DFT results

Calculations on Rh2CuGa (space group Fm-3m) with DFT-HSE06 yield a ΔEf of -0.52 eV per atom.

With DFT-r2SCAN, we obtain for Li3Lu2ScPt3Ge3 (space group Imm2) a min. optical phonon freq. at Γ (imag. as negative) of 59.03 cm^-1.

Calculations on PdNi2Ge4 (space group R-3m) with DFT-r2SCAN yield a min. optical phonon freq. at Γ (imag. as negative) of 78.66 cm^-1.

With revM06, we obtain for ordered Sr0.8Ba0.2S (space group I4/mmm) a theoretical VBM–CBM gap of 4.69 eV.

Experiment gives PtTe (R-3m) a highest zone-centre phonon of 185.1 cm⁻¹ (film, Raman). With HSE06+D3(BJ), we obtain for PtTe (space group R-3m) (-1.6% biaxial strain in the (0001) plane) (remark: without LO-TO splitting) an ω_max(Γ) of 202 cm^-1.

When unstrained Mg2Si (Fm-3m) is measured, the highest zone-centre phonon is 267 cm⁻¹ (at 300 K). With SevenNet-0+D3(BJ) (machine-learned potential), we obtain for cubic magnesium silicide ((111) in-plane biaxial strain of -1%) (remark: without LO-TO splitting) an ω_max(Γ) of 267 cm^-1.

Calculations on Ba2AuIn3 (space group Cm) (+3% biaxial strain parallel to (001), zero out-of-plane strain) with DFT-r2SCAN yield a theoretical VBM–CBM gap of 0.00 eV.

Calculations on CsCl-type iron monosilicide (at p = 3 GPa) with TM yield a density of states within about 0.2 eV of the Fermi energy of 0.318 states/eV per atom and a Fermi-surface average of vF of 1.763 10⁵ m/s.

Calculations on NbCu3 (space group P4/nmm) (in the NbAu3 lattice) with DFT-r2SCAN yield a min. optical phonon freq. at Γ (imag. as negative) of 35.04 cm^-1.

With LDA (VWN), we obtain for SrNi2Si2 (space group I4/mmm) ((001) in-plane biaxial strain of -2.4%) a density of states within about 0.2 eV of the Fermi energy of 0.580 states/eV per atom.

As measured, unstrained PbTe (rocksalt, Fm-3m) has a highest zone-centre phonon of 31.46 cm⁻¹ (296 K, inelastic neutron scattering). Calculations on rocksalt lead(II) telluride (+3.6% [111] uniaxial strain, lateral dimensions fixed) with SevenNet-0 (machine-learned potential) (remark: without LO-TO splitting) yield an ω_max(Γ) of 40 cm^-1.

Calculations on Ca3Cd2Cu2As4 (space group P-3m1) with PET-OMAD-S (machine-learned potential) yield a C44 of 33.66 GPa, an isotropic Poisson ratio (VRH) of 0.243, a longitudinal acoustic velocity (polycrystalline average) of 4.444 km s⁻¹, a vt (polycrystal) of 2.589 km s⁻¹ and an elastic Debye temperature θD of 309.7 K.

With HSEsol+SOC, we obtain for ZrPtS3Te (space group P3m1) ((0001) in-plane biaxial strain of -1%) a theoretical VBM–CBM gap of 0.42 eV.

With DFT-r2SCAN, we obtain for BaScAu2Ga2 (space group P-3m1) a density of states within about 0.2 eV of the Fermi energy of 0.486 states/eV per atom.

Calculations on In2Al2NP3 (space group Amm2) (-4.5% biaxial strain in the (001) plane) with DFT-r2SCAN yield an average volume per atom of 19.2 Å^3/atom.

Calculations on Al2AsPSe8 (space group C2) with rVV10 yield a vt (polycrystal) of 1.501 km s⁻¹ and an elastic Debye temperature θD of 166.8 K.

With DFT-r2SCAN, we obtain for HfGa2Al3 (space group P-4m2) (remark: without LO-TO splitting) an ω_max(Γ) of 322 cm^-1.

Calculations on MgZn3S2Te2 (space group R3m) with DFT-r2SCAN yield a harmonic average of the effective mass of holes over crystal directions of 0.354 m_0.

Calculations on GaGe2P (space group I-42d) with r2SCAN+SOC yield a harmonic average of the effective mass of holes over crystal directions of 0.110 m_0.

Calculations on TiSb2O6F2 (space group P-3) with rVV10 yield an average volume per atom of 15.8 Å^3/atom.

Calculations on YB2C2 (space group I4/mcm) with DFT-PBEsol (remark: without LO-TO splitting) yield an ω_max(Γ) of 1352 cm^-1.

With HSEsol, we obtain for CaYSn2 (space group P4/mmm) a theoretical VBM–CBM gap of 0.00 eV.

Calculations on TlInF2 (space group Imma) with vdW-DF-cx (remark: doubtful: the cell and its end members may not have kept one structure) yield an enthalpy of mixing ΔH_mix from the P4/nmm end members TlF and InF of 0.562 meV atom⁻¹.

Calculations on PbGe2Si5 (space group R3m) with SevenNet-l3i5 (machine-learned potential) yield a ΔEf of 0.20 eV per atom.